Simulation summary

Cs2TlSbBr6 (P21/c) by r2SCAN shifted to the HSE06 gap+SOC → refractive index in the long-wavelength limit 2.19, electronic part of the relative permittivity (ε_el) 4.79, optical constant n at 589 nm 2.43, optical birefringence (λ → ∞) 0.087, birefringence (λ = 589 nm) 0.337, direct absorption edge (α = 1 μm⁻¹) 1.79 eV
Sn2In3RhSr3 (P-62m) by DFT (r2SCAN) → reflectance at a wavelength of 450 nm 48 %, reflectance at a wavelength of 550 nm 49 %, reflectance at a wavelength of 633 nm 56 %, reflectance at a wavelength of 650 nm 56 %
Ga2MnBaGe (P4/mmm) by DFT (r2SCAN) → reflectance at a wavelength of 450 nm 51 %, reflectance at a wavelength of 550 nm 49 %, reflectance at a wavelength of 633 nm 52 %, reflectance at a wavelength of 650 nm 52 %
Y4P3S (I4/mmm) by DFT (r2SCAN) → shear modulus 66.4 GPa, modulus of elasticity in tension 161 GPa, Poisson's ratio ν 0.21, density 4.45 g/cm3, bulk modulus B 93.4 GPa, A^U 0.45
Sc2MgRh4Ga (P4/mmm) by DFT (r2SCAN) → volume-normalized absorption cross section of a small nanosphere in water (400–700 nm) 19 μm²/μm³, volume-normalized absorption cross section of a small nanosphere in water (700–1350 nm) 5.0 μm²/μm³
Mg2YGe (P4/mmm) by DFT (r2SCAN) → mean imaginary dielectric constant ε₂ due to interband transitions at wavelengths of 800 to 2500 nm 18
AuRbCsBr (R3m) by r2SCAN+rVV10 → n(Cs 5p) per atom summed over filled states 6.0, cesium 5p band centre (filled states only, valence band top at zero) -7.38 eV, n(Rb 4p) per atom summed over filled states 6.0, rubidium 4p band centre (filled states only, valence band top at zero) -9.80 eV, n(Au 5d) per atom summed over filled states 10, gold 5d band centre (filled states only, valence band top at zero) -1.09 eV
Sr2FeTiO6 (Fm-3m) by r2SCAN+U → imaginary part of the dielectric constant due to interband transitions at 0.5 eV 19, imaginary part of the dielectric constant due to interband transitions at 0.75 eV 12, imaginary part of the dielectric constant due to interband transitions at 1 eV 1.6, imaginary part of the dielectric constant due to interband transitions at 1.25 eV 1.3, imaginary part of the dielectric constant due to interband transitions at 1.5 eV 1.3, imaginary part of the dielectric constant due to interband transitions at 2 eV 0.78
ZnLa2Si (P2_1/m) by DFT (r2SCAN) → bulk elastic modulus 54 GPa
brannerite-type copper metavanadate (C2/m) by r2SCAN+U → maximum integrated spin magnetization within an atomic sphere 0.72 μB; vs experiment: CuV2O6 (P-1): ordered moment = 0.72 μB (for Cu, assuming one of two possible magnetic structures, extrapolated to 0 K, by neutron diffraction, on a powder)
Zn13Sr (Fm-3c) by DFT (r2SCAN) → ΔH_f -0.2 eV atom⁻¹
HfSb (P6_3/mmc) by DFT (r2SCAN) → imaginary part of the dielectric constant due to interband transitions at 3 eV 14, imaginary part of the dielectric constant due to interband transitions at 5 eV 9.5
La3Pt4In2Ge2 (P-3m1) by DFT (r2SCAN) → reflectance dip wavelength 400 nm, minimum reflectance of the dip 38 %
GaTc2Pa (P4/mmm) by DFT (r2SCAN) → main component V_zz of the EFG tensor at Tc -10.2 ×10²¹ V/m², quadrupole asymmetry parameter for technetium 0.47, magnitude of the Tc quadrupole coupling constant 31.9 MHz, Tc NQR frequency ν_NQR (highest line) 5.23 MHz, main component V_zz of the EFG tensor at Ga 2.97 ×10²¹ V/m², quadrupole asymmetry parameter for gallium 0.00
Cs3Cr2SnCl9 (C2) by r2SCAN+U+rVV10 shifted to the HSE06 gap → refractive index in the long-wavelength limit 1.93, electronic part of the relative permittivity (ε_el) 3.72, optical constant n at 589 nm 2.13, optical birefringence (λ → ∞) 0.022, birefringence (λ = 589 nm) 0.129, direct absorption edge (α = 1 μm⁻¹) 2.18 eV
Pt3OsCe2Si4 (P-4m2) by hybrid DFT (HSE06) → theoretical band gap 0.0 eV
VLi5Cl8 (Cmmm) by r2SCAN+U → mean Bader effective charge Q_B of Li 0.91 e, mean Bader effective charge Q_B of V 1.78 e, mean Bader effective charge Q_B of Cl -0.79 e
C4H10CaN2O10 (C2/c) by r2SCAN+rVV10 → hole effective mass along b 5.9 mₑ, m_h* along c 20 mₑ
zirconium tungsten molybdate (P3m1) by r2SCAN+rVV10 → hole eff. mass (ab plane) 4.0 mₑ, m_h* along c 5.0 mₑ
K3PaTe8 (I-42m) by r2SCAN+rVV10 → nearest-neighbour spacing d(Te–Te) 2.78 angstrom, Pa–Te nearest-neighbor distance 3.06 angstrom, K–Te nearest-neighbor distance 3.45 angstrom
CdCa2SrF8 (Pmmm) by DFT (r2SCAN) → electron density-of-states effective mass 0.67 mₑ, conduction band effective density of states N_c at 300 K 1.4e+19 per cm³, gap to the next-higher conduction band 2.60 eV, hole effective mass m_h* 6.0 mₑ, m_h* (DOS) 7.6 mₑ, N_V (300 K) 5.2e+20 per cm³
Sn3Rh2NiMg3 (P-62m) by DFT (r2SCAN) → C11 180 GPa, C12 90.2 GPa, C13 78.5 GPa, C33 114 GPa, C44 55.2 GPa
AmRa2S6 (P4_2/nmc) by r2SCAN+rVV10 → effective mass of electrons in the (001) plane 3.6 mₑ, electron effective mass along c 12 mₑ
Rh3La6P (P2_1/m) by DFT (r2SCAN) → volume per atom 29 A^3/atom
Tl2GaBr3 (Immm) by hybrid DFT (HSE06) → theoretical smallest valence-to-conduction band separation at the same k-point 2.36 eV, theoretical E_g^SOC 2.19 eV, theoretical lowest direct bandgap including spin-orbit interaction 2.19 eV
SnTa2Zr (Cmcm) by DFT (r2SCAN) → volume per atom 20 A^3/atom
YSc5Rh4 (P4/mmm) by DFT (r2SCAN) → volume per atom 19 A^3/atom
Y2InSn3 (Cmmm) by DFT (r2SCAN) → bulk elastic modulus 62 GPa
Sr2BiInSe5 (Cmc21) by hybrid DFT (HSE06) → theoretical smallest valence-to-conduction band separation at the same k-point 2.07 eV, theoretical E_g^SOC 1.60 eV, theoretical lowest direct bandgap including spin-orbit interaction 1.85 eV
Ag3PdY4 (P4/mmm) by DFT (r2SCAN) → imaginary part of the dielectric constant due to interband transitions at 0.5 eV 62, imaginary part of the dielectric constant due to interband transitions at 0.75 eV 37, imaginary part of the dielectric constant due to interband transitions at 1 eV 19, imaginary part of the dielectric constant due to interband transitions at 1.25 eV 10, imaginary part of the dielectric constant due to interband transitions at 1.5 eV 6.2, imaginary part of the dielectric constant due to interband transitions at 2 eV 5.5
RuCuLi2F8 (Cmmm) by r2SCAN+U → Cu–F nearest-neighbor distance 1.85 angstrom, Ru–F nearest-neighbor distance 1.87 angstrom, Li–F nearest-neighbor distance 1.93 angstrom
manganese fluorosilicate (P2_1/c) by r2SCAN+U → convex hull distance ΔE_hull 0.0 meV/atom, density 3.33 g/cm3